Within r²SCAN+D3(BJ), a freestanding sheet of Sn2Ge2Te5Se3 is found to have a computed band gap Eg of 0.00 eV.
Within HSEsol, Ga2AlIn3P2As4 (C222, no. 21) is found to have a computed band gap Eg of 0.96 eV.
Within PBE+D3(BJ), the (100) surface of CuZnAl4 (I422) (6.1 Å film) is found to have a computed band gap Eg of 0.00 eV.
ferroelectric LiTaO3 (R3c) was studied in HSE06@PBE, where its computed band gap Eg equals 5.58 eV. When it is measured, the band gap is 4.53 eV (powder, diffuse reflectance).
Within PBEsol, Ni2Co2As3P (Pmm2, no. 25) is found to have a computed band gap Eg of 0.00 eV.
Within HSE06@PBE, Ge2Sb4SeTe7 (Cm, no. 8) (remark: doubtful: the step to a band edge, which was taken from another method's bands, may not hold here) is found to have a computed band gap Eg of 0.35 eV.
Within GW (G₀W₀@PBE), Al2S3 (R-3c, no. 167) is found to have a computed band gap Eg of 3.56 eV. Experiment gives Al2S3 (α, P61) a band gap of 4.1 eV (300 K).
Within rev-vdW-DF2, a freestanding sheet of GeSb2Se4 (R3m, no. 160) (1 layer) (remark: doubtful: the gap is so narrow that the bands may be crossed or inverted) is found to have a computed band gap Eg of 0.06 eV.
Within PBEsol, the (11-20) hcp Fe surface (6.1 Å film) (remark: doubtful) is found to have a computed band gap Eg of 0.00 eV. As measured, bulk Fe (Im-3m) has a band gap of 0 eV (a metal, no gap).
The (110) surface of zinc-blende GaN (F-43m) (6.3 Å film) was studied in PBE0@PBE, where its computed band gap Eg equals 3.64 eV. As measured, bulk GaN (zincblende, F-43m) has a band gap of 3.3 eV (0 K, direct).
the (111) fluorite-type SrCl2 surface (Fm-3m, no. 225) (12.0 Å film) was studied in PW91, where its computed band gap Eg equals 5.33 eV. When bulk SrCl2 (Fm-3m) is measured, the band gap is 7.5 eV.
A freestanding sheet of SnPbSe2Te (R3m, no. 160) (2 layers) was studied in rev-vdW-DF2, where its computed band gap Eg equals 0.00 eV.
GaIn2Sc6N9 (P-31m, no. 162) was studied in PBE, where its computed band gap Eg equals 0.98 eV.
Ag2ReCl6 (R-3, no. 148) was studied in HSE06@PBE, where its computed band gap Eg equals 2.29 eV.
The (11-20) surface of InGaNSb (P3m1) (7.7 Å film) was studied in PBEsol, where its computed band gap Eg equals 0.19 eV.
Hf2CSi (Pmn21) was studied in PBEsol, where its computed band gap Eg equals 0.00 eV.
phenacite-type Ge3N4 was studied in GLLB-SC, where its computed band gap Eg equals 3.08 eV.
Al3PAs2 (P3m1, no. 156) was studied in PBE, where its computed band gap Eg equals 1.42 eV.
the (100) Al3Sb2P surface (I-4m2, no. 119) (10.6 Å film) was studied in PBE, where its computed band gap Eg equals 0.41 eV.
the (110) half-Heusler PdScSb surface (F-43m, no. 216) (8.9 Å film) was studied in HSE06, where its computed band gap Eg equals 0.45 eV. In the lab, bulk PdScSb (F-43m) shows a band gap of 0.23 eV.
ZrCaO3 (I4/mcm, no. 140) was studied in rSCAN, where its computed band gap Eg equals 4.33 eV.
Within HSE06@PBE, the (110) surface of chalcopyrite CdGeP2 (I-42d) (4.0 Å film) is found to have a computed band gap Eg of 1.87 eV. In experiments on bulk CdGeP2 (I-42d), the band gap is 1.8 eV (0 K).
Within r²SCAN+rVV10, Co6ZrSi2Ge4 (P-6m2, no. 187) is found to have a computed band gap Eg of 0.00 eV.
Within PBE, the (11-20) SnGe4Si surface (P3m1, no. 156) (4.1 Å film, hydrogen-capped) is found to have a computed band gap Eg of 1.80 eV.
SnSi4C5 (Cm, no. 8) was studied in GFN1-xTB (tight binding), where its computed band gap Eg equals 1.83 eV.
Within PBEsol, NbCuO3 (R-3c, no. 167) is found to have a computed band gap Eg of 0.34 eV. Experiment gives NbCuO3 (C2/m) a band gap of 1.89 eV (powder, diffuse reflectance).
the (010) BiSb surface (P21/m, no. 11) (6.7 Å film) was studied in PBE, where its computed band gap Eg equals 0.22 eV.
the (001) InSc2N3 surface (Immm, no. 71) (9.6 Å film) was studied in LDA, where its computed band gap Eg equals 0.68 eV.
Within LDA, CoNi2Fe (P4/mmm) is found to have a computed band gap Eg of 0.00 eV.
Within HSE06@PBE, the (100) Al2GaN2As surface (P21, no. 4) (5.2 Å film) is found to have a computed band gap Eg of 2.27 eV.
BaHfCCl (R3m) was studied in PBE, where its computed band gap Eg equals 0.00 eV.
Mg2ZnO3 (P21/m) was studied in HSE06@PBE, where its computed band gap Eg equals 5.26 eV.